Simulation summary

## Zn4SnGeO8 (C2/m)
DFT-PBEsol results
median optical excitation energy: 8.447 eV

## C₂₀H₁₇N₃O₃ (P1, #1), at 0.5 GPa
rVV10 results
cell length a: 5.370 Å
b-axis lattice constant: 8.840 Å
lattice constant c: 9.232 Å
mass density: 1.456 g/cm³
mean nearest-neighbour (NN) spacing: 1.146 Å
shortest center-to-vertex distance in the C coordination polyhedron: 1.087 Å
experiment: C20H17N3O3 (P1): a = 5.707, b = 8.886, c = 9.503 Å (single crystal, 293 K, single-crystal X-ray diffraction, on the paper's own axes)

## AlKO₂ (Pbca, #61)
DFT-PBEsol results
remark: doubtful
harmonic average of the effective mass of holes over crystal directions: 3.687 mₑ

## Ta₂W₂C₃ (C2/m, #12)
BLYP results
remark: doubtful: it includes the strain energy of another functional's geometry
heat of formation: -0.30 eV/atom

## MoPd7 (I4/mmm)
hybrid DFT (HSE06) results
theoretical bandgap energy: 0.00 eV

## VGeO4 (I-4)
DFT (r2SCAN) results
volume per atom: 17.8 Å3/atom

## Cu₃Pd₄Ge (I4/mmm, #139), +1.2% biaxial strain parallel to (001)
DFT-PBEsol results
mean density of states in a window of roughly ±0.2 eV centred on EF: 0.324 states/eV per atom
energy relative to the unstrained structure: 2.087 meV per atom
mean in-plane normal stress in the tension-positive convention: 2.224 GPa

## AlCrLa₂O₆ (P4/mmm, #123)
PBEsol+DMFT results
remark: not the ground state
max. long-lived d moment (PM state): 2.843 μ_B
largest instantaneous d-shell moment m_inst: 2.998 μ_B

## TiRuAs (P-62m)
RPA@r²SCAN results
remark: doubtful: it includes the strain energy of another functional's geometry
heat of formation: -0.74 eV/atom

## Zn₃AuY₂ (P4mm, #99)
DFT-PBEsol results
volume per atom: 19.4 Å3/atom

## AlGa₇Te₂Se₆ (P3m1, #156), at 4 GPa
PET-MAD-S 1.6+D3(BJ) (machine-learned potential) results
volume per atom: 23.4 Å3/atom

## K2TaNbO6 (R3m)
hybrid DFT (HSE06) results
theoretical bandgap energy: 3.72 eV
experiment: KTa0.5Nb0.5O3 (alloy): band gap 3.6 eV

## MnCo₂Fe₉ (P4/mmm, #123)
TASK results
mean density of states in a window of roughly ±0.4 eV centred on EF: 0.606 states/eV per atom
spin polarisation in the vicinity of the Fermi level: -59.97 %
maximum site-projected spin moment: 3.708 μ_B

## Mg₄Hg₃CdS₂Se₆ (Cm, #8), uniaxial strain ∥ [010]: -1%
rSCAN results
theoretical min. direct gap: 0.662 eV

## β-Ga2Se3 (Cc), +2% uniaxial strain along [001], other dimensions held
DFT (r2SCAN) results
me*: 0.18 mₑ

## LaYO3 (P2/c)
HISS results
me*: 1.40 mₑ

## ZrSnPtS6 (P3m1)
revTPSS results
theoretical min. direct gap: 1.352 eV

## SnZnMn₆ (Pm, #6), at 2 GPa
DFT-PBEsol results
net magnetization: 0.02 μ_B/atom

## Ru₂P₂SeS (P1̄, #2), ordered, space group P1̄, 64% unlike pairs
DFT-PBEsol results
energy relative to the P1̄ ordering with 36% unlike pairs: 2.724 meV per atom

## Hf3PtS4Te4 (R3m)
MACE-MPA-0 (machine-learned potential) results
remark: without LO-TO splitting
highest phonon wavenumber at q = 0 (without LO–TO splitting): 323 cm^-1

## Li₅NCl₂ (Immm, #71)
PBEsol+D3(BJ) results
heat of formation: -1.31 eV/atom

## NbHfBaNaO₆ (F4̄3m, #216)
SevenNet-l3i5+D3(BJ) (machine-learned potential) results
remark: without LO-TO splitting
highest phonon wavenumber at q = 0 (without LO–TO splitting): 852 cm^-1

## Pb₂Au₂Mg₂Sr (R3̄m, #166)
rSCAN results
remark: doubtful: it includes the strain energy of another functional's geometry
heat of formation: -0.46 eV/atom

## Ni₅AgCo₂ (P2, #3), +1.5% biaxial strain parallel to (001)
EAM (force field) results
volume per atom: 12.1 Å3/atom